## Cu2BeSiTe4 (I-4)
HSE06 results
computed least direct gap: 1.71 eV
computed band gap with spin-orbit coupling: 1.16 eV

## CuAlCl4 (P-42c)
r2SCAN+rVV10 results
volume: 23.4 Å³ per atom
lab value: CuAlCl4 (Pna21): volume 25.06 Å³/atom (293 K, diffraction)

## CaAgGa6 (P4/mmm)
r2SCAN results
formation energy: -0.25 eV per atom

## SrMg2N2 (P-3m1), temperature: 300
r2SCAN results
lattice thermal conductivity along c at 300 K by the Boltzmann equation in r2SCAN: 7.99 W/(m K)